Simulation summary

C4H6N6O3 (C2/c, no. 15), +1.2% (001) biaxial strain by rVV10 → volume per atom 10 A^3/atom; vs measured: unstrained C4H6N6O3 (C2/c): volume 9.76 Å³/atom (100 K, diffraction)
C6H5FN2 (P-1, no. 2) by HSE06+D3 → volume per atom 10 A^3/atom
Ag3SH2 (Immm, no. 71) by vdW-DF-cx (remark: doubtful: it relaxed to a cell whose proportions differ from the given one's by over 8%) → volume per atom 13 A^3/atom
TlBiSeTe (P-6m2, no. 187) by DFT-r2SCAN → volume per atom 33 A^3/atom
PdSrCl6 (R-3m, no. 166) by DFT-r2SCAN → volume per atom 27 A^3/atom
Rh2Al3In3 (Pmc21), at 2 GPa by PET-OMat-S (machine-learned potential) → volume per atom 18 A^3/atom
Mn7Ru (Im-3m) by rMS-RPBEl (remark: doubtful: the cell isn't fully relaxed) → volume per atom 12 A^3/atom
Hg2SnMg2S5 (R3m, no. 160), at 4 GPa by DFT-PBEsol → volume per atom 19 A^3/atom
HfSc2CaO6 (P4/mmm, no. 123) by MACE-MPA-0+D3(BJ) (machine-learned potential) → volume per atom 12 A^3/atom
AlFeRuZr (F-43m, no. 216) by DFT-r2SCAN → volume per atom 15 A^3/atom
InCd2SbO6 (R3, no. 146) by DFT-r2SCAN → volume per atom 13 A^3/atom
Ga2CoHf6 (P-62m, no. 189) by DFT-PBEsol → volume per atom 19 A^3/atom